[AM05] Sc6Ru4FeCo (P4/mmm), 1/1 superlattice: magnetic moment = 0.12 μ_B/atom
[DFT (PBEsol)] GdZr2Pd2 (I4/mmm): magnetic moment = 1.47 μ_B/atom
[r2SCAN-L] CsKRuI6 (F-43m), 1/1 superlattice: magnetic moment = 0.22 μ_B/atom
[MGGAC] Rb2MnBr2Cl2 (I4/mmm), 1/1 superlattice (remark: not the ground state): magnetic moment = 0.71 μ_B/atom
[r2SCAN meta-GGA] MnNbCo4 (F-43m), 1 + 1 superlattice: magnetic moment = 1.53 μ_B/atom
[r2SCAN meta-GGA] TiCo2Pt (P4/mmm) (remark: doubtful): magnetic moment = 0.45 μ_B/atom
[TASK] HoCsS2 (R-3m) (remark: not the ground state): magnetic moment = 1.00 μ_B/atom
[DFT-LDA] tetrataenite (NiFe): magnetic moment = 1.44 μ_B/atom [measured: Fe0.5Ni0.5 (alloy, Fm-3m): saturation moment per atom 1.69 μB (experimental value quoted from Swartzendruber et al.)]
[DFT (PBEsol)] Li2MnBr2Cl2 (Pmm2), 2 + 2 superlattice: magnetic moment = 0.71 μ_B/atom
[OFR2] Nd2O3 (P-3m1): magnetic moment = 1.20 μ_B/atom
[r2SCAN meta-GGA] AuNiO2 (R-3m): magnetic moment = 0.25 μ_B/atom
[r2SCAN meta-GGA] LaCeCu2Si2 (P-6m2), 2 + 2 superlattice: magnetic moment = 0.15 μ_B/atom
[MS-PBEl] Co2InS2 (I4/mmm): magnetic moment = 0.34 μ_B/atom
[r2SCAN meta-GGA] MoWFe6 (Amm2), 1/1 superlattice (remark: doubtful): magnetic moment = 1.59 μ_B/atom
[r2SCAN meta-GGA] ZrTiMn2Co2Ga2 (P-4m2), 2/2 superlattice (remark: doubtful): magnetic moment = 1.05 μ_B/atom
[optB86b-vdW] BaMg2Co (Cmcm): magnetic moment = 0.05 μ_B/atom